Simulation summary

Formula & Symmetry & Case & Theory & Remark & Highest zone-center phonon frequency [cm⁻¹] & experiment \\
\hline
NiPt5Fe2 & I4/mmm & -1.2% biaxial strain in the (001) plane & DFT (PBEsol) & without LO-TO splitting & 238 & - \\
Hf₂Y₂O₇ pyrochlore & - & - & r²SCAN+D3(BJ) & without LO-TO splitting & 806 & - \\
AuRbSeTe₂ & C2/c & - & r2SCAN meta-GGA & without LO-TO splitting & 189 & - \\
CsNaCdO2 & C2/m & - & DFT (PBEsol) & without LO-TO splitting & 452 & - \\
ZrS₂ & R3̄m & - & DFT-LDA & without LO-TO splitting & 354 & ZrS2 (P-3m1): highest zone-centre phonon 335 cm⁻¹ (Raman at room temperature) \\
Sn3Si5GeC3 & Cm & -3% biaxial strain in the (001) plane & DFT (PBEsol) & without LO-TO splitting & 725 & - \\
CaInN & P4/nmm & on the lattice of SrInN & PET-MAD-S 1.6 (machine-learned potential) & without LO-TO splitting & 627 & - \\
AlCuMg₂Se₄ & I4̄2m & (100) in-plane biaxial strain of +1.5% & PET-OMAD-S (machine-learned potential) & without LO-TO splitting & 337 & - \\
Au₃Ge & Pm3̄m & - & DFT (PBEsol) & without LO-TO splitting & 129 & - \\
SnO₂ & P2₁ & - & DFT (PBEsol) & without LO-TO splitting & 892 & SnO2 (rutile, P42/mnm): highest zone-centre phonon 777 cm⁻¹ (single crystal, B2g mode) \\
Ti6N & P-31m & - & HSE06 hybrid DFT & without LO-TO splitting & 560 & - \\
InAl6P7 & R3m & - & DFT (PBEsol) & without LO-TO splitting & 475 & - \\